DFT results

rock salt YAs (space group #225); LAK (remark: doubtful); near-Fermi-level density of states (DOS, window half-width ≈ 0.4 eV) 0.068 states/eV per atom
zinc-blende BP (space group F-43m), +2.4% uniaxial strain along [001]; GW (G0W0 from PBE); theoretical energy gap 1.7 eV; vs observed: unstrained BP (F-43m): band gap = 2.1 eV
LaYNb2O8 (space group #5); DFT (PBE) (remark: doubtful: it includes the strain energy of another functional's geometry); enthalpy of mixing ΔH_mix from the C2/c end members LaNbO4 and YNbO4 11.34 meV per atom
Ru (space group Fm-3m); DFT (PBEsol); highest zone-center phonon frequency of the computed cell 156.4 cm^-1; Poisson's ratio (Voigt–Reuss–Hill average) 0.251; longitudinal sound speed in the polycrystalline material 7.015 km s⁻¹; isotropic aggregate VS 4.044 km s⁻¹; θD^el 563.1 K; vs observed: Ru (P63/mmc): longitudinal speed of sound = 6530 m/s, transverse speed of sound = 3.93 km/s (single crystal, 295 K), Debye temperature = 600 K (0 K); Ru (hcp, P63/mmc): Poisson's ratio = 0.25 (298 K, annealed)
MgZnO2 (space group P4/mmm); DFT (PBE); θD^el 639.6 K
NaCl-type ScSb; DFT (PBEsol); Poisson's ratio (Voigt–Reuss–Hill average) 0.277; longitudinal sound speed in the polycrystalline material 4.649 km s⁻¹; isotropic aggregate VS 2.583 km s⁻¹; θD^el 294.8 K
LiF, uniaxial strain ε = +0.5% along [001]; WC; theoretical lowest direct bandgap 9.083 eV; vs observed: unstrained LiF (Fm-3m): band gap = 14.2 eV
cubic Li2S; DFT (PBEsol) (remark: doubtful); a 5.651 Å; mean NN distance 2.447 Å; min. Li–1NN distance 2.447 Å; distance from Li to its farthest first-shell neighbor 2.447 Å; vs observed: a = 5.708 Å (antifluorite)
Tl3TaO4 (space group #217); r2SCAN meta-GGA; conduction-band effective mass 0.45 mₑ
Rh; PBEsol+SOC; near-Fermi-level density of states (DOS, window half-width ≈ 0.2 eV) 1.272 states/eV per atom; average electron speed at the Fermi level 6.081 10⁵ m/s
AlAg (space group #129); DFT (PBEsol); near-Fermi-level density of states (DOS, window half-width ≈ 0.2 eV) 0.385 states/eV per atom; average electron speed at the Fermi level 8.859 10⁵ m/s
PtPb (space group #194); DFT (PBEsol); atomic volume 22 A^3/atom; vs observed: volume = 21.49 Å³/atom (diffraction)